Compound & Symmetry & System & Theory & Result & lab value \\
\hline
ordered ZnHf0.75Zr0.25O3 & No. 146 & - & SevenNet-l3i5 (machine-learned potential) & energy of formation -2.6 eV/atom & - \\
Hf2ZrS4TeSe & Cm & - & PET-OMAD-S+D3(BJ) (machine-learned potential) & shear modulus (Hill average) 30.69 GPa; Young's modulus (Hill average) 73.98 GPa; highest zone-centre vibration of the computed cell 315.2 cm⁻¹; energy of mixing from Hf2ZrS4Se2 and Hf2ZrS4Te2 in the C2/m structure 3.047 meV/atom; Poisson's ratio (Hill average) 0.205 & - \\
ZnWO4 (001) & No. 13 & 7.4 Å thick & optB88-vdW & calculated smallest direct gap 2.127 eV & - \\
GaS & No. 166 & 2D sheet, 2-layer stack & PBEsol+D3(BJ) & calculated band gap 2.0 eV & GaS (3-layer polytype, R-3m): band gap = 2.55 eV (film, room-temperature photoluminescence) \\